We ran HSE12s on Ca5Au2O8 (I4/mmm) and found that its calculated smallest direct gap is 3.260 eV.
When Rb2LiAlF6 (P-3m1) (ε_biax = -1% in the (11-20) plane) is calculated with LDA, the calculated smallest direct gap is 6.701 eV.
We ran PBEsol on Ga2Al2P3Sb (C2) (at a pressure of 1.5 GPa) and found that its calculated smallest direct gap is 0.995 eV.
We ran LDA on Zn2In3GaO8 (R-3m) and found that its calculated smallest direct gap is 1.424 eV.
We ran HSE06 on ZnTlAlSe3Te (P1) (ε_biax = -1% in the (001) plane) and found that its calculated smallest direct gap is 1.340 eV, its energy difference ΔE with respect to the unstrained lattice is 1.051 meV atom⁻¹ and its average in-plane normal stress (+ tensile, − compressive) is -0.605 GPa.
We ran PBEsol on LiClF6 (R-3) (remark: doubtful) and found that its calculated smallest direct gap is 3.171 eV.
We ran PBEsol on indium sesquioxide (In2O3) (R-3) (+0.75% shear deformation between [11-20] and [1-100]) and found that its calculated smallest direct gap is 1.178 eV. Experiment gives In2O3 (Ia-3) an optical gap of 3.75 eV (direct, undoped).
We ran HSE06 on SrPtWO6 (P312) (same cell size and shape as BaPtWO6) and found that its calculated smallest direct gap is 3.425 eV.
When CdHg2Zn2Te5 (R3m) is calculated with r2SCAN+D3(BJ), the calculated smallest direct gap is 0.518 eV.
When ZnY2O4 (Fd-3m) is calculated with DD-RSH-CAM+SOC, the calculated smallest direct gap is 5.840 eV.
We ran HSE06 on CaMgS2 (P4/mmm) and found that its calculated smallest direct gap is 3.287 eV.
We ran HSE06+D3(BJ) on PtS2Cl6 (P-1) (at a pressure of 6 GPa) and found that its calculated smallest direct gap is 2.977 eV.
When MgZn4O5 (I4/mmm) (ε_biax = +0.75% in the (100) plane) is calculated with GW (G₀W₀@r2SCAN), the calculated smallest direct gap is 4.034 eV. Experiment gives Zn0.8Mg0.2O (alloy, Fm-3m) a smallest direct gap of 4.73 eV (film, abstract says band gap).
When Cd2STe (P-4m2) (uniaxial ε_[100] = +3.6%, ε⊥ = 0) is calculated with GLLB-SC, the calculated smallest direct gap is 1.075 eV.
When MgZn3S2Se2 (R3m) is calculated with LDA, the calculated smallest direct gap is 1.307 eV.
We ran HSE06 on calcia (CaO) (P63/mmc) ((0001) in-plane biaxial strain of +1.5%, no out-of-plane cell relaxation) and found that its calculated smallest direct gap is 4.943 eV. Experiment gives unstrained CaO (Fm-3m) a smallest direct gap of 7.08 eV (assigned to Γ though others put the least direct gap at X, at an unstated temperature).
We ran HSE06 on Mg2Cd4S3Se3 (P3m1) and found that its calculated smallest direct gap is 2.046 eV.
We ran DSH on Mg4SeTe3 (R3m) and found that its calculated smallest direct gap is 3.539 eV.
When Ca2CdTeO6 (Fm-3m) is calculated with HSE06, the calculated smallest direct gap is 3.549 eV. Experimentally, Ca2CdTeO6 (P21/c) has a band gap of 3.9 eV (powder, diffuse reflectance).
We ran PBEsol on CdP2 (Pna21) (-0.5% uniaxial strain along [010]) and found that its calculated smallest direct gap is 1.687 eV. In the lab, unstrained CdP2 (P43212) shows a band gap of 2.02 eV (single crystal, 293 K).
We ran DD-r2SCANH+SOC on Cd4HgS4Te (Imm2) (+2% biaxial strain in the (001) plane) and found that its calculated smallest direct gap is 1.296 eV.
When Na2Ag2TiS4 (C222) is calculated with r2SCAN+rVV10, the calculated smallest direct gap is 1.924 eV.
We ran HSE06 on GaAl5As6 (C222) and found that its calculated smallest direct gap is 2.119 eV.
We ran HISS on Ga3B4P7 (I-4m2) (ε_biax = -1% in the (100) plane) and found that its calculated smallest direct gap is 1.274 eV, its energy difference ΔE with respect to the unstrained lattice is 3.160 meV atom⁻¹ and its average in-plane normal stress (+ tensile, − compressive) is -3.463 GPa.
We ran PBEsol on diindium pentatelluride (In2Te5) (I4/m) and found that its calculated smallest direct gap is 0.824 eV.
We ran HSE06+D3(BJ) on oxygen difluoride (OF2) (I41/amd) and found that its calculated smallest direct gap is 6.314 eV.
We ran PBEsol on NaAlAsH (P63mc) and found that its calculated smallest direct gap is 2.423 eV.
We ran HSE06 on molybdic oxide (MoO3) (P63) and found that its calculated smallest direct gap is 3.886 eV. In experiments on MoO3 (orthorhombic alpha-MoO3, Pnma), the smallest direct gap is 3.2 eV (nanostructure, diffuse reflectance spectroscopy).
When hexagonal sodium antimonide (P63/mmc) is calculated with r2SCAN, the calculated smallest direct gap is 0.984 eV. When it is measured, the band gap is 1.1 eV (hexagonal, n-type photocathode).
When KZnP (P4/nmm) is calculated with mBJ, the calculated smallest direct gap is 1.457 eV.
When BaSrTe2 (R-3m) (+1.5% axial strain in the [11-20] direction) is calculated with PBEsol, the calculated smallest direct gap is 1.982 eV.
When CdAl4P4Se (R3m) is calculated with M06-2X, the calculated smallest direct gap is 5.368 eV.